Fe₂CoNi₄ [Imm2, orthorhombic]; HSE (remark: doubtful: it includes the strain energy of another functional's geometry); formation energy from the elements: -0.09 eV atom⁻¹
Cu6Sn [R-3m]; r2SCAN-L; electronic DOS in a window of about ±0.2 eV centered on the Fermi energy: 0.299 states/eV per atom
Pb₂Ti₄O₉F₂ [C2/m, monoclinic], (010)-plane biaxial strain: -2%; r²SCAN; longest O–X distance (X = first-shell neighbor): 2.035 angstrom; strain along the (010) plane normal: 1.426 %
HgInGa4Se8 [P-42m], -0.5% biaxial strain in the (001) plane; r²SCAN; calculated band-gap energy: 0.00 eV
Ca₂Ga₂O₅ [Ima2, orthorhombic], (001)-plane biaxial strain: -2%; r²SCAN; longest Ca–X distance (X = first-shell neighbor): 2.566 angstrom; strain along the (001) plane normal: 1.502 %
MoCo2IrSi5 [Cm]; LDA; electronic DOS in a window of about ±0.2 eV centered on the Fermi energy: 0.329 states/eV per atom
CoRuNi₄Zn₂C₂ [I4/mmm, tetragonal]; GGA-PBEsol; electronic DOS in a window of about ±0.2 eV centered on the Fermi energy: 0.537 states/eV per atom; isotropic shear modulus μ (Hill approximation): 100.6 GPa; modulus of elasticity (Hill average): 264.0 GPa; elastic stiffness constant C11: 332.1 GPa; elastic stiffness constant C12: 216.4 GPa; elastic stiffness constant C13: 128.1 GPa
Ag₂O [R3̄m, rhombohedral]; SOGGA11; atomic volume: 15.1 A^3/atom [lab value: Ag2O (Pn-3m): volume 17.98 Å³/atom (diffraction)]
ordered Hf₀.₅Zr₀.₂₅Ti₀.₂₅O₂ [I4̄2m, tetragonal]; r²SCAN; formation energy from the elements: -3.72 eV atom⁻¹
Cs2La2TeSe3 [P3m1]; SevenNet-l3i5 (machine-learned potential); isotropic shear modulus μ (Hill approximation): 12.74 GPa; modulus of elasticity (Hill average): 32.87 GPa; elastic stiffness constant C11: 44.79 GPa; elastic stiffness constant C12: 18.95 GPa; elastic stiffness constant C13: 16.36 GPa; elastic stiffness constant C33: 41.86 GPa
ordered MoReS₁.₅Te₂.₅ [P3m1, trigonal], under 0.5 GPa pressure; HSE03; net magnetic moment μ: 0.08 μB/atom
Si₂H₄O₂SSe [Pc, monoclinic]; MS-PBEl; mh* (harmonic average over directions): 2.749 m₀
cubic Laves phase ScCo₂; HSE; electronic DOS in a window of about ±0.2 eV centered on the Fermi energy: 0.313 states/eV per atom; spin polarization P close to the Fermi level: -27.98 %; maximum spin magnetic moment on a single atom: 1.515 Bohr magnetons
Ne [Fm3̄m, cubic]; TASK (remark: doubtful); mh* (harmonic average over directions): 7.037 m₀
Sn3GeSe4 [R3m]; PET-MAD-S 1.6 (machine-learned potential); atomic volume: 28.4 A^3/atom
TaCoRh6 [P4/mmm]; SevenNet-l3i5 (machine-learned potential); elastic stiffness constant C44: 109.9 GPa; Voigt-Reuss-Hill Poisson ratio ν_VRH: 0.351; longitudinal wave velocity of the polycrystalline aggregate: 5.266 km s⁻¹; aggregate shear-wave velocity VS: 2.521 km s⁻¹; θD from elastic constants: 348.0 K
ordered Cs₀.₅K₀.₂₅Rb₀.₂₅Mg₀.₅Cd₀.₅Sb [Fmm2, orthorhombic], uniaxial strain ε = -1.2% along [100]; LAK; mh* (harmonic average over directions): 0.409 m₀
paramontroseite VO2 [Pnma], -1.6% biaxial strain in the (010) plane; PBEsol+SOC; net magnetic moment μ: 0.33 μB/atom
Hg₂CrAl₃O₈ [R3̄m, rhombohedral]; r²SCAN; CBM effective mass: 0.27 m₀
UPt₂Al₃ [P6/mmm, hexagonal]; LDA (remark: not the ground state; without LO-TO splitting); highest-frequency Γ mode without LO–TO splitting: 495 cm-1
Zr₂N₂Te [P6₃/mmc, hexagonal]; SCAN+rVV10 (remark: doubtful: it includes the strain energy of another functional's geometry); formation energy from the elements: -1.71 eV atom⁻¹
ordered In₂.₅Ga₀.₅Te₄ [I4̄, tetragonal], uniaxial strain ε = +3% along [001]; PET-MAD-S 1.6 (machine-learned potential); atomic volume: 33.3 A^3/atom
AgSn₂InTe₄ [Cmmm, orthorhombic]; PET-OMAD-S (machine-learned potential); E − E(P2/m ordering): 3.229 meV per atom
LiCd₂InSe₄ [I4̄2m, tetragonal], (001)-plane biaxial strain: -3%; GGA-PBEsol; calculated band-gap energy: 1.03 eV
Ge₂SnSe₂Te₂ [C2/m, monoclinic]; mBEEF (remark: doubtful: it includes the strain energy of another functional's geometry); formation energy from the elements: 0.02 eV atom⁻¹
SrCr₂V₂O₈ [P1, triclinic]; PBE+U; unit cell dimension a: 5.099 angstrom; b-axis lattice constant: 5.133 angstrom; lattice parameter c: 7.968 angstrom
FePt₅ [P4/mmm, tetragonal], parallel magnetic moments; r²SCAN; net magnetic moment μ: 0.65 μB/atom
ordered Ga₀.₂₅Al₀.₇₅As [R3m, rhombohedral], (0001)-plane biaxial strain: -1%; GGA-PBEsol; atomic volume: 22.5 A^3/atom
SrLaAlO₄ [I4mm, tetragonal]; HSE; CBM effective mass: 0.57 m₀
ordered Ta₀.₅Nb₀.₅Co₃ [Pmm2, orthorhombic]; GGA-PBEsol; bulk modulus K: 226 GPa
FeCo₂Ni₂ [R3m, rhombohedral]; MACE-MPA-0 (machine-learned potential); bulk modulus K: 184 GPa
Tl₂NbO₃F [I4mm, tetragonal]; r²SCAN (remark: doubtful); CBM effective mass: 0.48 m₀